Simulation summary

With DFT-r2SCAN, we obtain for Ba₆InN₂ (P6̄m2) a magnetic moment per atom of 0.00 μ_B/atom.
Calculations on Be₂TiO₄ (Fdd2) with DFT-r2SCAN yield a magnetic moment per atom of 0.00 μ_B/atom.
With r2SCAN, from the Fermi surface, we obtain for LiAuAl₂ (Fm3̄m) a directionally averaged Drude plasma energy of 4.75 eV.
Calculations on Ti5TaGeSb (Pmm2) with DFT-r2SCAN yield a magnetic moment per atom of 0.55 μ_B/atom.
Calculations on pyrite-type RhSe₂ (Pa3̄) with DFT-PBEsol yield a logarithmically averaged phonon energy ħω_log of 13.7 meV, a London magnetic penetration depth of the defect-free crystal of 68 nm, a clean-limit coherence length of 26 nm, a relative width of the superconducting gap distribution on the Fermi surface of 73 % and a λ × mean-squared phonon energy of 267 meV².
Calculations on HfRhSb (P6₃mc) with DFT-r2SCAN yield an E_form of -0.84 eV per atom.
With PBEsol with the coupling to phonons, we obtain for Tl₃Cu₂Se₃ (P4mm) a linear specific heat coefficient of 5.94 mJ/(mol K²).
Calculations on KTaN₂ (Pna2₁) (temperature: 300, bands: hse06, carriers: holes, doping: 19) with strained cells' levels (r2SCAN, without spin-orbit coupling) yield a deformation potential constant for holes of 3.0 eV.
Calculations on PdPtBi (I4/mmm) with DFT-PBE yield an average volume per atom of 19.8 Å³ per atom.
With a learned potential, at 300 K with vibrations, on a structure that the potential relaxed and DFT didn't, we obtain for Na₂Sr₂SnO₅ (C2) a vibrationally corrected equilibrium volume at 300 K (machine learning interatomic potential) of 14.72 Å³ per atom.
With DFT-r2SCAN, we obtain for MgIr4Al3 (I4/mmm) a r2SCAN plasma frequency of 6.03 eV, a r2SCAN resistivity of a square wire of width 8 nm at 300 K of 15.2 μΩ-cm, a ρph(77 K) from Ziman's resistivity formula of 0.22 μΩ-cm, a temperature coefficient of the phonon-limited resistivity at 300 K in r2SCAN of 0.39 % per K, an electron transport lifetime τtr at 300 K (Drude model, r2SCAN) of 84.6 fs and a resistivity anisotropy ρ_max/ρ_min (r2SCAN) of 1.04.
With DFT-PBEsol, we obtain for PdPtSi (I4̄m2) a logarithmically averaged phonon energy ħω_log of 14.3 meV and a λ × mean-squared phonon energy of 116 meV².
With the Bethe-Salpeter equation (on r2SCAN's bands), we obtain for Li₂PtO₃ (C2/m) a total oscillator strength f_tot of the first bright exciton of 0.22 per nm³, an E(S1) − E(T1) of 358.1 meV, a polarization-maximized oscillator strength of the lowest bright excitonic transition of 0.7 per nm³, a Bethe-Salpeter binding energy Eb of the first singlet exciton of 1.120 eV and an energy separation from S1 to the first bright excitonic state of 823 meV.
Calculations on Y2TcH6 (Fm-3m) with isotropic Eliashberg theory in r2SCAN yield a r2SCAN-based critical temperature within the isotropic Migdal–Eliashberg formalism of 21.3 K.
With r2SCAN+rVV10, we obtain for InGaS2 (Cm) an E_form of -0.68 eV per atom.
With DFT-HSE06, we obtain for K5PdSbH2 (P4/mmm) a theoretical direct gap Eg^dir of 0.78 eV.
With r2SCAN+rVV10, we obtain for Tl₃(BH₄)Br₂ (Cmcm) an E_form of -0.42 eV per atom.
Calculations on SmCuGe (P6₃/mmc) with DFT-r2SCAN yield an E_form of -0.76 eV per atom.
Calculations on Rb₂AuNbS₄ (P2₁/m) with an optimally tuned hybrid with spin-orbit coupling yield a theoretical band gap of 2.87 eV.
Calculations on KI5O13 (C2) with r2SCAN+rVV10 yield a D_calc of 4.94 g/cm^3 and a decomposition energy ΔEd (compound minus competing phases) of 37 meV/atom.
Calculations on LiGaS₂ (P4̄m2) with DFT-r2SCAN yield a theoretical direct gap Eg^dir of 2.73 eV. As measured, LiGaS2 (orthorhombic Pna21) has a band gap of 4.15 eV (single crystal, optical absorption).
With PBEsol, Reuss's bound at 300 K, we obtain for Heusler Ni₂ZrIn a bulk modulus in the Reuss approximation at 300 K calculated with the PBEsol functional of 149.9 GPa.
With r2SCAN+rVV10, we obtain for RbSrAu₂Sb₂ (P3̄m1) a D_calc of 7.26 g/cm^3, an E_coh of 3.40 eV per atom and a density of states at the Fermi level of 0.209 per eV per atom.
Calculations on ScAl₃C₃ (P6₃/mmc) with DFT-HSE06 yield a theoretical direct gap Eg^dir of 2.31 eV.